Be₂TeO (Cmmm)
functional: TM
V/N: 14.1 Å3/atom

MgNb₂Ru₃ (P4/mmm)
functional: HISS
lowest zone-center optical phonon frequency (negative if imaginary): 106.3 cm⁻¹

SrAlGaGe₂ (I4̄m2)
functional: PET-MAD-S 1.6 (machine-learned potential)
remark: doubtful: it relaxed to a cell whose proportions differ from the given one's by over 8%
V/N: 22.3 Å3/atom

Y₄AgGa (P4/mmm)
functional: r2SCAN meta-GGA
phonon-limited in-plane resistivity ρab at 300 K: 110.2 uOhm cm
phonon contribution to the c-axis resistivity at 300 K: 283.6 uOhm cm
EPC constant λ: 0.978
300 K electron mean free path: 1.821 nm

HfTe (P6̄m2)
functional: HSE06 hybrid DFT
V/N: 23.2 Å3/atom

WZr₂TiN₄ (Pmm2)
functional: GGA-PBEsol
density of states within about 0.2 eV of the Fermi energy: 0.394 states/eV per atom
Hill-averaged shear modulus GH: 165.1 GPa
Young's modulus (Voigt–Reuss–Hill average): 418.3 GPa
Poisson's ratio (Hill): 0.267
longitudinal sound velocity vl (polycrystalline): 7.506 km s⁻¹
vt (polycrystal): 4.231 km s⁻¹

Co₂HfSi₂ (I4/mmm), +2.4% shear strain between [100] and [001]
functional: HISS
lowest zone-center optical phonon frequency (negative if imaginary): 139.7 cm⁻¹

Pt2Si (I4/mmm), +1.2% biaxial strain in the (100) plane
functional: MS1
V/N: 15.3 Å3/atom
measured: unstrained Pt2Si (I4/mmm): volume = 15.49 Å³/atom (diffraction)

CuHg2InSe4 (Cm)
functional: MACE-MPA-0 (machine-learned potential)
Hill-averaged shear modulus GH: 12.88 GPa
Young's modulus (Voigt–Reuss–Hill average): 34.89 GPa
Poisson's ratio (Hill): 0.355
longitudinal sound velocity vl (polycrystalline): 2.942 km s⁻¹
vt (polycrystal): 1.396 km s⁻¹
elastic-constant Debye temperature TD: 153.8 K

YScAlN₃ (P3m1)
functional: PET-OMAD-S (machine-learned potential)
single-crystal elastic constant C44: 116.0 GPa
Poisson's ratio (Hill): 0.250
longitudinal sound velocity vl (polycrystalline): 8.393 km s⁻¹
vt (polycrystal): 4.844 km s⁻¹
elastic-constant Debye temperature TD: 715.5 K

ordered Cs₀.₂₅K₀.₇₅Cl (Cmmm)
functional: GGA-PBEsol
bulk modulus: 17 GPa

Li2CdSiSe4 (I-4)
functional: rev-vdW-DF2
orientationally averaged effective hole mass (harmonic average): 1.062 m₀

WMoRu (P4/nmm)
functional: GGA-PBEsol
lowest zone-center optical phonon frequency (negative if imaginary): 86.34 cm⁻¹

Sc2TeSeH2 (P-6m2)
functional: GGA-PBEsol
lowest zone-center optical phonon frequency (negative if imaginary): 127.8 cm⁻¹

V₈Rh (I4/mmm)
functional: GGA-PBEsol
single-crystal elastic constant C33: 322.4 GPa
single-crystal elastic constant C44: 53.50 GPa
Poisson's ratio (Hill): 0.366
longitudinal sound velocity vl (polycrystalline): 6.407 km s⁻¹
vt (polycrystal): 2.943 km s⁻¹
elastic-constant Debye temperature TD: 420.8 K

Ba3Ga2WO9 (P-3m1)
functional: r2SCAN meta-GGA
density: 7.533 g/cm³
mean nearest-neighbor separation: 2.107 angstrom
unit-cell parameter a: 5.669 angstrom
lattice parameter c: 6.963 angstrom
mean bond length between the Ga site and its 6 nearest neighbours: 2.046 angstrom